DFT results

Within r2SCAN, hexagonal ZrReSi (P-62m, no. 189) is found to have a mean interband ε″ (800–2500 nm) of 14.
Within r2SCAN+rVV10, triclinic C19H20Ru (P-1, no. 2) is found to have a ΔE_hull of 161 meV atom⁻¹, a cohesive energy of 5.00 eV per atom and a crystal density of 1.72 g/cm^3.
Within r2SCAN+rVV10 shifted to the HSE06 gap, monoclinic CaGe3Se4 (Pm, no. 6) is found to have a static index of refraction (electronic only) of 3.88, an electronic part of the relative permittivity (ε_el) of 15.1, an optical constant n at 589 nm of 4.68, an optical birefringence (λ → ∞) of 0.577, a refractive-index anisotropy at 589 nm of 0.769 and a direct absorption onset at α = 1 μm⁻¹ of 1.06 eV.
Within r2SCAN shifted to the HSE06 gap, Pb2VO2F5 (P-1) is found to have a static index of refraction (electronic only) of 1.95, an electronic part of the relative permittivity (ε_el) of 3.79, an optical constant n at 589 nm of 2.00, an optical birefringence (λ → ∞) of 0.225, a refractive-index anisotropy at 589 nm of 0.259 and an Abbe number of 23.
Within r2SCAN, tetragonal TlSr2CaCu2O7 (P4/mmm, no. 123) is found to have a bulk modulus of 128 GPa.
monoclinic Ba2Tb2Co4O11 (P2, no. 3) was studied in r2SCAN+U, where its interband contribution to ε_2 at 0.5 eV equals 5.6, its interband contribution to ε_2 at 0.75 eV equals 3.3, its interband contribution to ε_2 at 1 eV equals 3.9, its interband contribution to ε_2 at 1.25 eV equals 4.6, its interband contribution to ε_2 at 1.5 eV equals 4.8 and its interband contribution to ε_2 at 2 eV equals 4.3.
monoclinic Bi2MgMnS4Br2 (C2/m, no. 12) was studied in r2SCAN, where its mean Bi Bader volume equals 23.1 Å3, its mean Mg Bader volume equals 5.9 Å3, its mean Mn Bader volume equals 12.0 Å3, its mean S Bader volume equals 26.6 Å3 and its mean Br Bader volume equals 34.4 Å3.
tetragonal GdTiGe (I4/mmm, no. 139) was studied in r2SCAN, where its logarithmic volume derivative of the magnetic moment equals 0.08 and its bulk modulus B equals 87.7 GPa.
Within r2SCAN, y-Y2Si2O7 is found to have a modulus of elasticity in shear of 63.1 GPa, a modulus of elasticity in tension of 160 GPa, a Poisson's ratio (μ) of 0.27, a crystal density of 4.06 g/cm^3, a bulk modulus B of 114 GPa and a universal elastic anisotropy index of 0.76. Measurements on Y2Si2O7 (C2/m) find a shear modulus of 65 GPa, a Young's modulus of 170 GPa and a Poisson's ratio of 0.32. Measurements on Y2Si2O7 (phase not stated) find a density of 4.06 g/cm³. Measurements on Y2Si2O7 (γ, P21/c) find a bulk modulus of 112 GPa (ceramic).
cubic Rb2NaMoF6 (Fm-3m, no. 225) was studied in HSE06, where its calculated minimum direct band gap equals 4.76 eV.
Within r2SCAN+rVV10, monoclinic LaSCl (P21/c, no. 14) is found to have a S NQCC (absolute value) of 0.993 MHz, a max. NQR freq. (S) of 0.503 MHz, an EFG V_zz (Cl) of -3.85 ×10²¹ V/m², a η_Q(Cl) of 0.86, a Cl NQCC (absolute value) of 7.61 MHz and a max. NQR freq. (Cl) of 4.25 MHz.
Within r2SCAN+rVV10, C3H12N12O2 (P-1) is found to have an average C Bader charge of 1.20 e, an average H Bader charge of 0.36 e, an average O Bader charge of -0.60 e and an average N Bader charge of -0.56 e.
Within r2SCAN+U, rhombohedral CuNi2AsO6 (R3, no. 146) is found to have an effective mass of conduction electrons within the a–b plane of 7.8 m0 and an electron effective mass along [001] of 21 m0.
tetragonal Ca2Pt4Ge3Sb (P-4m2, no. 115) was studied in r2SCAN, where its ε_1 at 633 nm equals -9.0 and its imaginary dielectric function ε_2(633 nm) equals 13.
Within r2SCAN, orthorhombic Ca2Ir3In9 (Cmcm, no. 63) is found to have a mean Ca Bader volume of 14.4 Å3, a mean Ir Bader volume of 25.6 Å3 and a mean In Bader volume of 21.5 Å3.
orthorhombic TaNb4B6 (Cmmm, no. 65) was studied in r2SCAN, where its density of electronic states at ε_F equals 0.26 per eV per atom.
Within r2SCAN+rVV10, tetragonal C12H16AgClN4O6 (P-421c, no. 114) is found to have an effective mass of conduction electrons within the a–b plane of 6.6 m0 and an electron effective mass along [001] of 26 m0.
Within r2SCAN+rVV10, tetragonal Tl2CdSnSe4 (I-42m, no. 121) is found to have a nearest-neighbour bond length d(Sn–Se) of 2.55 Å, a nearest-neighbour bond length d(Cd–Se) of 2.69 Å and a nearest-neighbour bond length d(Tl–Se) of 3.38 Å.
orthorhombic ScSeI (Pmmn, no. 59) was studied in r2SCAN+rVV10, where its EFG V_zz (I) equals -16.7 ×10²¹ V/m², its η_Q(I) equals 0.14, its I NQCC (absolute value) equals 278 MHz and its max. NQR freq. (I) equals 83.0 MHz.
Within r2SCAN, tetragonal Ca6AgIn2 (P42/mnm, no. 136) is found to have a product of resistivity and electron mean free path along the least favourable axis of 79.6 ×10⁻¹⁶ Ω m².
orthorhombic CsCuNpTe3 (Cmcm, no. 63) was studied in r2SCAN+rVV10, where its m_e* (DOS) equals 7.0 m0, its CB effective density of states at 300 K equals 4.7e+20 per cm³, its spacing of the two lowest conduction bands in the spin channel of the CBM equals 0.00 eV, its effective mass of holes equals 1.5 m0, its effective hole mass for density of states calculations equals 2.7 m0 and its N_v at 300 K equals 1.1e+20 per cm³.
Within HSE06, rhombohedral Rb2Mo(IO3)6 (R-3, no. 148) is found to have a calculated energy band gap of 1.93 eV.
Within r2SCAN+U, ScInMo2O8 (P-3m1) is found to have a cell volume per atom of 17.8 A^3/atom.
Within r2SCAN, tetragonal ordered Ba0.75Ca0.25B6 (P4/mmm, no. 123) is found to have a modulus of elasticity in shear of 124 GPa, a modulus of elasticity in tension of 292 GPa, a Poisson's ratio (μ) of 0.18, a crystal density of 3.89 g/cm^3, a bulk modulus B of 151 GPa and a universal elastic anisotropy index of 0.72.
Within r2SCAN, orthorhombic La4Ni3Pd (Pmm2, no. 25) is found to have a C44 of 28.4 GPa, a C55 of 13.0 GPa and a C66 of 15.3 GPa.
tetragonal CaIrPtGe2 (P4/nmm, no. 129) was studied in r2SCAN, where its hyperbolic bandwidth equals 0.00 eV and its mean interband ε″ (800–2500 nm) equals 32.
Within r2SCAN, rhombohedral La2Am (R-3m, no. 166) is found to have a magnetic moment of 2.51 μB/atom.
monoclinic C10H3Cl6NO (P21, no. 4) was studied in r2SCAN+rVV10 shifted to the HSE06 gap, where its refractive index at 589 nm at 20° to the c axis equals 1.70, its refractive index along the b axis at 589 nm equals 1.81 and its index of refraction at 589 nm along a principal axis tilted 29° from a equals 1.99.
trigonal Rb3PaGe2O8 (P-3m1, no. 164) was studied in r2SCAN, where its number of electrons in occupied 4p states per Rb atom equals 6.0, its occupied Rb 4p band center relative to the valence band maximum equals -9.47 eV, its number of electrons in occupied 6d states per Pa atom equals 1.7, its occupied Pa 6d band center relative to the valence band maximum equals -3.59 eV, its number of electrons in occupied 5f states per Pa atom equals 1.5 and its occupied Pa 5f band center relative to the valence band maximum equals -2.55 eV.
Within HSE06, orthorhombic K5OBrCl2 (Immm, no. 71) is found to have a calculated energy band gap of 2.40 eV.
monoclinic CsAlP2Se7 (C2, no. 5) was studied in r2SCAN+rVV10, where its number of electrons in occupied 5p states per Cs atom equals 6.0, its occupied Cs 5p band center relative to the valence band maximum equals -7.71 eV, its number of electrons in occupied 3p states per Al atom equals 1.8, its number of electrons in occupied 3p states per P atom equals 3.0, its number of electrons in occupied 4p states per Se atom equals 4.4 and its occupied Se 4p band center relative to the valence band maximum equals -2.18 eV.
ilmenite-type ZnSiO3 (R-3) was studied in r2SCAN+SOC, where its VB spin splitting equals 0.00 meV, its spin-splitting coefficient α_VB equals 0.00 eV Å, its spin splitting Δ_CB equals 0.00 meV and its spin-splitting parameter α of the conduction band equals 0.00 eV Å.